DFT results

H6PdRb2 [No. 225], V_H^{0} center, 36-atom cell, from the pure elements | r2SCAN meta-GGA | formation enthalpy 0.96 eV
Al5Ti [No. 12] | r2SCAN meta-GGA | E_f -0.16 eV per atom
(0001) Al2Ga2Rh3 surface [No. 166], 13.5 Å film | GAM (remark: doubtful: it includes the strain energy of another functional's geometry) | surface energy per unit area 0.92 J m⁻²
Fe5Al4Si [P4/mmm], (110) surface, 4.0 Å film | r2SCAN meta-GGA | surface energy per unit area 1.66 J m⁻²
(1 0 1) AlCo3Pt2 surface [No. 123], 10.4 Å film | DFT (PBEsol) | magnetic moment per atom 0.76 μB/atom
LaRhSn2 [Cmcm] | HSE06 hybrid DFT (remark: doubtful: it includes the strain energy of another functional's geometry) | E_f -0.94 eV per atom
cadmium titanate (CdTiO3) [No. 26], In_Ti center, 1 in 8 | DFT (PBEsol) (remark: doubtful: the moment doesn't fit the electron count, so bands are partly filled on this k-mesh) | calculated maximum gap around the Fermi energy 2.434 eV | calculated HOMO-LUMO gap 0.000 eV; vs expt.: undoped CdTiO3 (phase not stated): band gap 2.8 eV
AlMnPtTi [No. 216], Sc_Ti center, 1 in 8 | r²SCAN+rVV10 (remark: doubtful: the run may have ended in a false, metastable or unconverged electronic or spin state) | ΔE_sub 1.66 eV
AlMnRuTi [No. 216] | rev-vdW-DF2 | magnetic moment per atom 0.48 μB/atom
Ir4Rh4Zn4AlIn3 [P-43m] | HSE06 hybrid DFT | average volume per atom 14.6 A^3/atom
AuNi3Sn3 [Cm], (010) surface, 8.0 Å film | HSE06 hybrid DFT | workfunction 4.48 eV
InGaAs2 [I-42m], Sn substituting for In (site 1 of 2), 1 in 8 | DFT (PBEsol) (remark: doubtful) | ΔE_sub 0.69 eV
N3WY [No. 6], O_N center (site 2 of 3), 1 in 21 | r2SCAN meta-GGA | ΔE_sub -2.55 eV
CNbRuZr [No. 187], W_Nb center, 1 in 8 | r²SCAN+SOC (remark: doubtful: it includes the strain energy of another functional's geometry) | ΔE_sub 0.94 eV
Cu2GeO4 [No. 70] | HSE06 hybrid DFT (remark: not the ground state) | calculated maximum gap around the Fermi energy 3.010 eV | calculated HOMO-LUMO gap 3.010 eV | largest atomic spin magnetic moment 0.739 μ_B; vs expt.: Cu2GeO4 (I41/amd): ordered moment 0.89 μB (for Cu, roughly, at 2 K, by neutron diffraction, on a powder)
(11-20) ordered Hf0.5Ti0.5N surface [No. 166], 7.7 Å film | r2SCAN meta-GGA | workfunction 3.07 eV